Simulation summary

Calculations on Al$_3$CuNiRu (P4mm) with PBEsol yield an electrical resistivity at 300 K of 12.6 micro-ohm cm.
Calculations on Cd$_2$MgO$_7$Zn$_4$ (Cm) with r2SCAN (remark: without LO-TO splitting) yield a top zone-centre optical mode of 555 cm-1.
With PBEsol, we obtain for MgLu2Ag (Fm-3m) a mean density of states in a window of roughly ±0.2 eV centred on E$_F$ of 0.827 states/eV per atom, an average band velocity magnitude at E$_F$ of 3.808 10⁵ m/s, a shear modulus (VRH average) of 25.51 GPa, a Young's modulus E in the Hill approximation of 67.37 GPa, a single-crystal elastic constant C11 of 80.30 GPa and a single-crystal elastic constant C12 of 53.65 GPa.
With MACE-MPA-0 (machine-learned potential), we obtain for Y8Ru2CoNi (P422) a compression modulus of 59 GPa.
With PET-OMat-S (machine-learned potential), we obtain for Cs2ScCl5 (P4/mmm) a compression modulus of 10 GPa.
Calculations on HgPtW (P4/nmm) with PBEsol (remark: without LO-TO splitting) yield a top zone-centre optical mode of 214 cm-1.
With HISS, we obtain for HfNb$_2$Te$_6$ (P-31m) a calculated bandgap of 0.00 eV.
Calculations on ordered K0.5Rb0.5IBr0.5Cl0.5 (P1) with LDA (remark: doubtful: it includes the strain energy of another functional's geometry) yield a ΔE$_{mix}$ vs. Cm Rb$_2$I$_2$BrCl and Cm K$_2$I$_2$BrCl of 3.402 meV per atom.
Calculations on CuZn (P-6m2) with PBEsol yield a resistivity–mean free path product in the basal plane of 7.182 10⁻¹⁶ Ω m² and a c-axis resistivity–mean free path product of 7.597 10⁻¹⁶ Ω m².
With RS-DDH, we obtain for O$_7$Sr$_2$Ta$_2$ (Cmcm) a calculated direct band gap of 5.169 eV. As measured, O7Sr2Ta2 (Cmcm) has a band gap of 4.6 eV.
With LDA, we obtain for Pd$_2$ScZn (P4/mmm) a ΔH$_f$ of -0.77 eV/atom.
With r2SCAN, we obtain for AgCa$_2$F$_6$Li (R3) a static dielectric constant ε$_0$ of 9.6.
Calculations on FePtSi$_2$ (P4/mmm) with HSE06 yield a compression modulus of 179 GPa.
Calculations on FNbO$_4$Zr (P222$_1$) with PBEsol yield a θ$_D$ from the mean sound velocity of 524.7 K.
With PBEsol, we obtain for CNbSnZr (P-3m1) an electrical resistivity at 300 K of 20.7 micro-ohm cm.
With MACE-MPA-0 (machine-learned potential), we obtain for Ba$_2$In$_2$O$_5$ (Ima2) a mean atomic volume of 17.8 Å³ per atom. In experiments on Ba2In2O5 (Ima2), the volume is 16.97 Å³/atom (diffraction).